| Crystal | Space group | Case | Theory | Remark | Result | measured |
|---|---|---|---|---|---|---|
| WMoS4 | Pm | +1.2% biaxial strain in the (001) plane | GFN1-xTB (tight binding) | - | electronic DOS in a window of about ±0.4 eV centered on the Fermi energy 0.346 states/eV per atom | - |
| InBiGaAlSb4 | Ama2 | - | r2SCAN+rVV10 | - | electronic DOS in a window of about ±0.4 eV centered on the Fermi energy 0.200 states/eV per atom | - |
| Ti3CuAl2 | P2/m | applied [001]–[010] shear of +2.25% | LDA | - | electronic DOS in a window of about ±0.4 eV centered on the Fermi energy 0.925 states/eV per atom; E_strained − E_unstrained 1.547 meV/atom; τ_shear 1.505 GPa | - |
| ordered Ta0.5Nb0.5S2 | P-3m1 | -1.2% [1-100] uniaxial strain | optB88-vdW | - | electronic DOS in a window of about ±0.4 eV centered on the Fermi energy 0.467 states/eV per atom | - |
| PbSi2Ge3 | Cm | - | r2SCAN | - | electronic DOS in a window of about ±0.4 eV centered on the Fermi energy 0.051 states/eV per atom | - |
| Ta2Nb2V2C5N | Pm | (001) in-plane biaxial strain of -1% | LDA | - | electronic DOS in a window of about ±0.4 eV centered on the Fermi energy 0.484 states/eV per atom | - |
| Li6CoMnN4 | I222 | (001) in-plane biaxial strain of +1.5% | WC | doubtful | electronic DOS in a window of about ±0.4 eV centered on the Fermi energy 0.416 states/eV per atom; E_strained − E_unstrained 3.906 meV/atom; average in-plane stress (tensile positive) 4.559 GPa | - |
| Zr2TiSnTe8 | P2/m | +3% uniaxial strain along [100] | r2SCAN | - | electronic DOS in a window of about ±0.4 eV centered on the Fermi energy 0.360 states/eV per atom | - |
| MoZr5N6 | P-6m2 | same cell size and shape as HfZr5N6 | SCAN | - | electronic DOS in a window of about ±0.4 eV centered on the Fermi energy 0.416 states/eV per atom | - |
| Ti5Cr2N7 | C2/m | C2/m order with 33% unlike pairs | PBE | - | electronic DOS in a window of about ±0.4 eV centered on the Fermi energy 0.418 states/eV per atom; spin polarisation in the vicinity of the Fermi level -2.40 %; maximum spin magnetic moment on a single atom 2.472 μB | - |
| Co2CrFe3O8 | R-3m | +1.5% biaxial strain in the (0001) plane, other dimensions held | PBE | - | electronic DOS in a window of about ±0.4 eV centered on the Fermi energy 0.744 states/eV per atom; spin polarisation in the vicinity of the Fermi level -8.57 %; maximum spin magnetic moment on a single atom 3.574 μB; E_strained − E_unstrained 4.616 meV/atom; average in-plane stress (tensile positive) 5.024 GPa | - |
| HfVO4 | Pmc21 | +1% uniaxial strain along [001] | LDA | - | electronic DOS in a window of about ±0.4 eV centered on the Fermi energy 0.300 states/eV per atom; maximum spin magnetic moment on a single atom 0.798 μB | - |
| Mg14AlSb | P-6m2 | -1.2% biaxial strain in the (10-10) plane | r2SCAN | - | electronic DOS in a window of about ±0.4 eV centered on the Fermi energy 0.360 states/eV per atom | - |
| Sr3Nb2S7 | C2/m | external pressure of 2 GPa | r2SCAN | doubtful | electronic DOS in a window of about ±0.4 eV centered on the Fermi energy 0.260 states/eV per atom | - |
| WNbTe4 | P2_1/m | - | optB88-vdW | - | electronic DOS in a window of about ±0.4 eV centered on the Fermi energy 0.514 states/eV per atom | - |
| HfZrMo4N6 | R3 | (0001) in-plane biaxial strain of +1.6% | PBE | - | electronic DOS in a window of about ±0.4 eV centered on the Fermi energy 0.458 states/eV per atom; E_strained − E_unstrained 9.517 meV/atom; average in-plane stress (tensile positive) 8.759 GPa | - |
| AgCuAs2S2 | Pmn21 | -3% biaxial strain in the (010) plane, other dimensions held | PBE+D3(BJ) | - | electronic DOS in a window of about ±0.4 eV centered on the Fermi energy 0.081 states/eV per atom | - |
| Hf2ZrTaSe8 | P2/m | -0.5% uniaxial strain along [010] | r2SCAN+D3(BJ) | doubtful | electronic DOS in a window of about ±0.4 eV centered on the Fermi energy 0.239 states/eV per atom | - |
| Pd3Rh3SbBi5 | Cm | - | LDA | - | electronic DOS in a window of about ±0.4 eV centered on the Fermi energy 0.593 states/eV per atom | - |
| Ba3Fe2O5Se | P4/mmm | - | PBE | - | electronic DOS in a window of about ±0.4 eV centered on the Fermi energy 0.341 states/eV per atom; spin polarisation in the vicinity of the Fermi level -30.95 %; maximum spin magnetic moment on a single atom 3.102 μB | - |
| B2 MnPd | Pm-3m | - | PW91 | - | electronic DOS in a window of about ±0.4 eV centered on the Fermi energy 0.599 states/eV per atom; maximum spin magnetic moment on a single atom 3.793 μB | MnPd (P4/mmm): ordered moment = 4.4 μB (for Mn, neutron diffraction) |
| MgVPCl | P4/mmm | - | PBEsol | doubtful | electronic DOS in a window of about ±0.4 eV centered on the Fermi energy 0.708 states/eV per atom | - |
| In3Al3N4P2 | Cm | - | vdW-DF-C09 | - | electronic DOS in a window of about ±0.4 eV centered on the Fermi energy 0.080 states/eV per atom | - |
| Hf3ZrTa2N6 | C2 | - | PBE | - | electronic DOS in a window of about ±0.4 eV centered on the Fermi energy 0.342 states/eV per atom | - |
| Ti2CoAuP2 | Pmn21 | on the lattice of Mn2CoAuP2 | PW91 | - | electronic DOS in a window of about ±0.4 eV centered on the Fermi energy 0.786 states/eV per atom | - |
| ordered Hf0.375Ti0.625Si | Pmm2 | external pressure of 5 GPa | r2SCAN+rVV10 | - | electronic DOS in a window of about ±0.4 eV centered on the Fermi energy 0.454 states/eV per atom | - |
| WAl5 | P6_322 | - | WC | - | electronic DOS in a window of about ±0.4 eV centered on the Fermi energy 0.173 states/eV per atom | - |
| MgIr6Ga6 | P6/mmm | - | PBEsol | - | electronic DOS in a window of about ±0.4 eV centered on the Fermi energy 0.620 states/eV per atom | - |
| SnMoTe4 | P2_1/m | external pressure of 1 GPa | PBE+D3(BJ) | - | electronic DOS in a window of about ±0.4 eV centered on the Fermi energy 0.599 states/eV per atom | - |
| ordered W0.5Mo0.5Al5 | P312 | - | BLYP | - | electronic DOS in a window of about ±0.4 eV centered on the Fermi energy 0.180 states/eV per atom | - |
| Si3Sb4 | Fd-3m | - | r2SCAN | - | electronic DOS in a window of about ±0.4 eV centered on the Fermi energy 0.577 states/eV per atom | - |
| beta-Fe2PO5 | I41/amd | +1.6% uniaxial strain along [001], other dimensions held | PBEsol | - | electronic DOS in a window of about ±0.4 eV centered on the Fermi energy 0.509 states/eV per atom; maximum spin magnetic moment on a single atom 3.557 μB; E_strained − E_unstrained 1.632 meV/atom; uniaxial stress (tension positive) 3.122 GPa | unstrained Fe2PO5 (Pnma): ordered moment = 4.22 μB (for Fe, the larger of two iron sites, at 12.1 K) |